First-principles data

compound, symmetry, system, method, remark, result, experiment
Ge3Si3N8, C2, "V_Si^0 (site 1 of 2), 28-atom cell", DFT (PBE), -, "avg. 1NN radial relaxation around the defect (+ outward, − inward) 0.095 angstrom; maximum host-atom displacement 0.199 angstrom", -
α-Si3N4, -, "Bi_Si (site 2 of 2), 1 in 12", HSEsol, -, computed largest gap near E_F 2.518 eV; computed energy gap between occupied and unoccupied states 0.000 eV, "undoped Si3N4 (P31c): optical gap 5.6 eV (powder, diffuse reflectance edge)"
GaAl4N5, R3m, -, SevenNet-0+D3(BJ) (machine-learned potential), -, Hill-averaged shear modulus G_H 97.74 GPa; modulus of elasticity (Hill average) 252.9 GPa; elastic stiffness c11 373.6 GPa; elastic stiffness c12 137.5 GPa; elastic stiffness c13 101.9 GPa; elastic stiffness c33 408.1 GPa, -
Zr2Ti3N5, R-3m, "Sn substituting for Ti (site 1 of 2), 1 in 12", PET-OMat-S (machine-learned potential), -, ΔE_sub 6.34 eV, -
Al2AsP, P3m1, "(11-20) surface, 5.9 Å film", rSCAN, doubtful: it includes the strain energy of another functional's geometry, surface formation energy 0.89 J m-2, -
NbRu2Al, P4/mmm, "(110) facet, 8.8 Å film", DFT (PBE), -, WF 4.56 eV, -
2H β-GaSe, -, "freestanding sheet, 3 layers", DFT (LDA), -, ionisation energy 5.53 eV, GaSe (phase not stated): ionisation energy 5.4 eV
HfGeO4, C2/c, "vanadium on the hafnium site, 1 in 4", DFT (r2SCAN), -, maximum spin magnetic moment on a single atom 1.067 μ_B, -